First-principles data

rhombohedral GeTe (at 4.5 GPa) was studied in r2SCAN meta-GGA (remark: without LO-TO splitting), where its highest zone-center phonon frequency equals 140 cm-1. In the lab, GeTe (R3m) at ambient pressure shows a highest zone-centre phonon of 123 cm⁻¹ (Raman).

Within PET-OMAD-S (machine-learned potential), CdHg3S2Se2 (space group P3m1) (remark: without LO-TO splitting) is found to have a highest zone-center phonon frequency of 266 cm-1.

Within DFT (PBEsol), orthorhombic AlMo (space group No. 65) (+4.5% uniaxial strain along [100]) (remark: without LO-TO splitting) is found to have a highest zone-center phonon frequency of 355 cm-1.

trigonal TaSiC2 (space group No. 156) was studied in PET-MAD-S 1.6 (machine-learned potential) (remark: without LO-TO splitting), where its highest zone-center phonon frequency equals 836 cm-1.

A sheet of ZrSe2 (+2.4% uniaxial strain along a shortest lattice vector, other dimensions held) was studied in DFT (PBEsol) (remark: without LO-TO splitting), where its highest zone-center phonon frequency equals 250 cm-1.

Within PET-MAD-S 1.6 (machine-learned potential), rock-salt LiCl (-2% biaxial strain in the (001) plane) (remark: without LO-TO splitting) is found to have a highest zone-center phonon frequency of 234 cm-1. Experiment gives LiCl (Fm-3m) a highest zone-centre phonon of 201 cm⁻¹ (film, far-infrared transmission).

Within DFT (PBE), a sheet of HfSTe (+0.75% biaxial strain in its plane) (remark: without LO-TO splitting) is found to have a highest zone-center phonon frequency of 293 cm-1.

tetragonal ordered Cd0.5Hg0.5Cl2 (space group No. 115) was studied in PET-OMat-S+D3(BJ) (machine-learned potential) (remark: without LO-TO splitting), where its highest zone-center phonon frequency equals 260 cm-1.

Within PET-OMat-S (machine-learned potential), tetragonal CPb3 (space group No. 115) (remark: without LO-TO splitting) is found to have a highest zone-center phonon frequency of 435 cm-1.

Within SevenNet-0 (machine-learned potential), orthorhombic Hg2Pb2SeSTe2 (space group No. 25) (remark: without LO-TO splitting) is found to have a highest zone-center phonon frequency of 188 cm-1.

Within DFT (PBEsol), Sb3GaPAs3 (space group Pmm2) (remark: without LO-TO splitting) is found to have a highest zone-center phonon frequency of 291 cm-1.

tetragonal SrPbLi2H6 (space group No. 123) was studied in DFT (PBEsol) (remark: without LO-TO splitting), where its highest zone-center phonon frequency equals 1200 cm-1.

C15 Laves phase Pd2Ba was studied in PET-OMat-S (machine-learned potential) (remark: without LO-TO splitting), where its highest zone-center phonon frequency equals 165 cm-1.

Pt3Ag5 (space group Pm) was studied in EAM (force field) (remark: without LO-TO splitting), where its highest zone-center phonon frequency equals 190 cm-1.

Within PET-OMat-S (machine-learned potential), tetragonal ordered Hf0.5Zr0.5Ga3 (space group No. 107) (remark: without LO-TO splitting) is found to have a highest zone-center phonon frequency of 229 cm-1.

Within PW91, a sheet of SnS2 (+1.5% biaxial strain in its plane) (remark: without LO-TO splitting) is found to have a highest zone-center phonon frequency of 338 cm-1.

Within PET-OMat-S (machine-learned potential), cubic RuTe2 (space group No. 205) (+3% biaxial strain in the (001) plane) (remark: without LO-TO splitting) is found to have a highest zone-center phonon frequency of 210 cm-1. Measurements on unstrained RuTe2 (Pa-3) find a highest zone-centre phonon of 247 cm⁻¹ (single crystal, 80 K, far-infrared reflectance peak).

rhombohedral ordered AlAs0.5Sb0.5 (space group No. 160) (+2.4% biaxial strain in the (10-10) plane) was studied in MACE-MPA-0+D3(BJ) (machine-learned potential) (remark: without LO-TO splitting), where its highest zone-center phonon frequency equals 332 cm-1.

Within PET-OMat-S (machine-learned potential), monoclinic ordered NiGe0.25Si0.75 (space group No. 6) (remark: without LO-TO splitting) is found to have a highest zone-center phonon frequency of 393 cm-1.

Within PET-MAD-S 1.6 (machine-learned potential), a freestanding sheet of Si (remark: without LO-TO splitting) is found to have a highest zone-center phonon frequency of 609 cm-1.

tetragonal ZrBa2Te4 (space group No. 139) was studied in PET-OMat-S (machine-learned potential) (remark: without LO-TO splitting), where its highest zone-center phonon frequency equals 181 cm-1.

NbVWO8 (space group Cm) was studied in PET-MAD-S 1.6 (machine-learned potential) (remark: without LO-TO splitting), where its highest zone-center phonon frequency equals 964 cm-1.

trigonal CuAu2Ge3 (space group No. 164) was studied in SevenNet-l3i5 (machine-learned potential) (remark: without LO-TO splitting), where its highest zone-center phonon frequency equals 202 cm-1.

Within MACE-MPA-0 (machine-learned potential), tetragonal Ru3NbAl2 (space group No. 123) (remark: without LO-TO splitting) is found to have a highest zone-center phonon frequency of 346 cm-1.

Within MACE-MPA-0 (machine-learned potential), orthorhombic CoCaOS (space group No. 47) (remark: doubtful: it relaxed to a cell whose proportions differ from the given one's by over 8%; without LO-TO splitting) is found to have a highest zone-center phonon frequency of 392 cm-1.

rhombohedral Pb2NCl (space group No. 166) was studied in DFT-LDA (remark: without LO-TO splitting), where its highest zone-center phonon frequency equals 334 cm-1.

Within PBEsol+U, cubic ordered Mg0.5Cd0.5 (space group No. 221) (remark: without LO-TO splitting) is found to have a highest zone-center phonon frequency of 185 cm-1.

wurtzite SiGe (space group P63mc) (+3% biaxial strain in the (0001) plane) was studied in GFN1-xTB (tight binding) (remark: without LO-TO splitting), where its highest zone-center phonon frequency equals 316 cm-1. Experimentally, Si0.5Ge0.5 (diamond-type random alloy, Fd-3m) has a highest zone-centre phonon of 490 cm⁻¹ (film, 300 K, Raman scattering).

tetragonal ZrPbO3 (space group No. 99) was studied in DFT (PBE) (remark: without LO-TO splitting), where its highest zone-center phonon frequency equals 537 cm-1.

Within SevenNet-0 (machine-learned potential), tetragonal Ta4RuCo (space group No. 123) (remark: without LO-TO splitting) is found to have a highest zone-center phonon frequency of 172 cm-1.

orthorhombic CoAgO4 (space group No. 38) was studied in SevenNet-0 (machine-learned potential) (remark: doubtful: it relaxed to a cell whose proportions differ from the given one's by over 8%; without LO-TO splitting), where its highest zone-center phonon frequency equals 499 cm-1.

Within DFT-LDA, a freestanding sheet of Sb2Te3 (-1.5% biaxial strain in its plane) (remark: without LO-TO splitting) is found to have a highest zone-center phonon frequency of 185 cm-1.